Task: estimate the DD-RSH-CAM+SOC result for Mg3O8Si2Zn (space group R-3m).
Answer: calculated min. direct gap 8.125 eV

Q: What does HSE06 hybrid DFT give for CdI4Na2 (space group Cmmm)?
A: The calculated band-gap energy is 3.4 eV.

Q: What does r2SCAN meta-GGA give for Ta2V3Cr (space group R-3m) (on the lattice of Zr2V3Cr)?
A: The lowest ω_opt(Γ) (< 0 if imaginary) is 130.7 cm⁻¹.

Task: estimate the HSEsol result for WRu2Ir (space group Cmcm).
Answer: calculated band-gap energy 0.0 eV

Q: What does HSE06 hybrid DFT give for Hf2N (space group R-3m)?
A: The density of electronic states g(E) within roughly 0.2 eV on either side of the Fermi level is 0.528 states/eV per atom and the mean magnitude of the group velocity on the Fermi surface is 5.458 10⁵ m/s.

Task: estimate the PET-OMAD-S (machine-learned potential) result for C3Nb4V2 (space group P-3m1) (remark: without LO-TO splitting).
Answer: highest Γ-point phonon frequency 641 cm⁻¹

Task: estimate the LAK result for CaCu2GaSi (space group I4mm).
Answer: density of electronic states g(E) within roughly 0.2 eV on either side of the Fermi level 0.387 states/eV per atom

Q: What does DFT (PBEsol) give for ScPt3Al2 (space group P4/mmm) (remark: without LO-TO splitting)?
A: The highest Γ-point phonon frequency is 319 cm⁻¹.

In the lab, B2Ta (P6/mmm) shows a volume of 8.93 Å³/atom (diffraction).
Q: What does r²SCAN+rVV10 give for AlB2-type B2Ta?
A: The V/N is 9 Å^3/atom.

Task: estimate the DFT (PBEsol) result for AgIrS2 (space group R-3m) (remark: doubtful: the gap is so narrow that the bands may be inverted).
Answer: harmonic mean of the directional hole effective masses 0.668 m₀

Q: What does DFT-LDA give for CaCs2S2 (space group Ibam)?
A: The harmonic mean of the directional hole effective masses is 0.991 m₀.

Q: What does r2SCAN meta-GGA give for Mg2P4SiSn (space group I-4) (remark: doubtful)?
A: The conduction-band effective mass is 0.48 m₀.

Q: What does DFT (PBEsol) give for Al4N5Sc (space group I-4m2) (uniaxial [100] strain of -1.5%)?
A: The energy difference ΔE with respect to the unstrained lattice is 2.211 meV per atom and the uniaxial tensile stress (negative in compression) is -4.171 GPa.

Q: What does HISS give for NaO2Tb (space group I41/amd) (+1% (001) biaxial strain)?
A: The net spin moment is 1.5 μB per atom.

Q: What does r²SCAN+D3(BJ) give for AlAs4Ga3 (space group P3m1)?
A: The ΔH_f is -0.5 eV per atom.

In experiments on unstrained Sn (I41/amd), the volume is 27.06 Å³/atom (298 K, diffraction).
Task: estimate the GFN1-xTB (tight binding) result for lonsdaleite-type Sn (-0.5% (0001) biaxial strain).
Answer: V/N 34 Å^3/atom